compound & space group & functional & result & experiment \\
\hline
RbTlSb & C2/m & r2SCAN+rVV10 & solar absorptivity of the opaque material 62 %; daylight transmittance of a 10 nm film 32 %; width of the hyperbolic region 0.00 eV; mean ε2 over 800–2500 nm (interband only, no Drude term) 6.8 & - \\
Ta2Zn3Ge & P63/mmc & DFT-r2SCAN & bare plasma frequency ω_pl 3.43 eV; rms electron group velocity at E_F 5.21 ×10⁵ m/s; product of resistivity and mean free path 23.1 ×10⁻¹⁶ Ω m²; min. plasma freq. 2.96 eV; largest principal value of ω_p 4.22 eV; best-axis ρλ 16.1 ×10⁻¹⁶ Ω m² & - \\
NASICON-type silver zirconium phosphate & - & DFT-r2SCAN & 4d orbital population per Ag atom (occupied states) 10; Ag 4d-band center vs. VBM (occupied states) -0.88 eV; 4d orbital population per Zr atom (occupied states) 1.7; Zr 4d-band center vs. VBM (occupied states) -4.55 eV; 3p orbital population per P atom (occupied states) 1.0; P 3p-band center vs. VBM (occupied states) -5.64 eV & - \\
Cr2Ni3Pt3 & Pmmm & DFT-r2SCAN & Cr 3d projected DOS at the Fermi level (states/eV per Cr atom) 1.10; Ni 3d projected DOS at the Fermi level (states/eV per Ni atom) 1.57; Pt 5d projected DOS at the Fermi level (states/eV per Pt atom) 0.58 & - \\
Au3NbTe2Se2 & Cmm2 & r2SCAN+rVV10 & V_zz(Nb) 2.06 ×10²¹ V/m²; EFG asymmetry (Nb) 0.53; unsigned quadrupole coupling constant (QCC) of Nb 15.9 MHz; highest nuclear quadrupole resonance frequency of niobium 2.59 MHz; V_zz(Te) -10.3 ×10²¹ V/m²; EFG asymmetry (Te) 0.03 & - \\
CaTcO3 & Pnma & DFT-r2SCAN & antiferromagnetic transition temperature 558 K; magnetic transition temperature from mean-field theory (MFT) 755 K; paramagnetic Curie temperature θ_p -700 K; magnon bandwidth W 158 meV; maximum magnon propagation speed 54 km/s & Néel temperature 800 K (roughly, by neutron diffraction) \\
SrTiSi2O7 & C2 & r2SCAN shifted to the HSE06 gap & direct-transition absorption onset at α = 1 × 10⁴ cm⁻¹ 4.77 eV; computed absorption threshold measured from the band-gap energy 0.10 eV; direct-transition absorption onset at α = 10 × 10⁴ cm⁻¹ 4.97 eV; direct contribution to the absorption coefficient at 589 nm 0.00 per μm; ideal solar conversion efficiency of a 0.5 micron thick PV cell without phonon-assisted absorption 0.0 % & - \\
CrNi2 & C2/m & DFT-r2SCAN & E_f 0.06 eV per atom & - \\
Ni2Rh5Ir2 & P-1 & DFT-r2SCAN & nickel site moment 0.68 Bohr magnetons; iridium site moment 0.12 Bohr magnetons & - \\
Sc2TaRu5Si2 & P4/mbm & DFT-r2SCAN & mean ε2 over 800–2500 nm (interband only, no Drude term) 14 & - \\
C16H12Br2F2S2 & P-1 & r2SCAN+rVV10 & minimum C–H interatomic distance 1.08 angstrom; minimum C–F interatomic distance 1.35 angstrom; shortest C–C distance 1.38 angstrom; minimum C–S interatomic distance 1.82 angstrom; minimum C–Br interatomic distance 1.91 angstrom & - \\
La3YBi5 & P63/mcm & r2SCAN+rVV10 & computed bandgap energy 0.00 eV & - \\
CaNi2O4 & I41/amd & DFT-HSE06 & largest sphere-integrated Ni moment magnitude 0.92 Bohr magnetons & - \\
ZrPdSi & Pnma & DFT-r2SCAN & Zr 4d projected DOS at the Fermi level (states/eV per Zr atom) 0.14; Pd 4d projected DOS at the Fermi level (states/eV per Pd atom) 0.037; Si 3p projected DOS at the Fermi level (states/eV per Si atom) 0.030 & - \\
Mn2GaS4 & Fd-3m & DFT-r2SCAN & E_f -0.91 eV per atom & - \\
Cr5Pt3 & Cmmm & DFT-r2SCAN & density of states at the Fermi energy including spin-orbit interaction 0.52 per eV per atom; E_coh with spin-orbit coupling 4.44 eV per atom & - \\